LiGe2N3 (Cmc21): theory against experiment

Band gap. Calculations give 2.89 eV with DFT-PBEsol, 2.71 eV with DFT-PBE, 5.02 eV with evGW0, 5.07 eV with DD-r²SCANH with spin-orbit coupling, 4.60 eV with HSE06+D3, 4.30 eV with HSEsol, 5.04 eV with PBEsol0, 3.40 eV with SCAN, 4.38 eV with DFT-HSE06, 4.42 eV with HSE06+D3(BJ), 2.99 eV with DFT (LDA), 5.07 eV with DD-RSH-CAM with spin-orbit coupling, 4.78 eV with G0W0 with spin-orbit coupling and 3.48 eV with DFT-r2SCAN. In the lab it is 3.9 eV (powder, diffuse reflectance).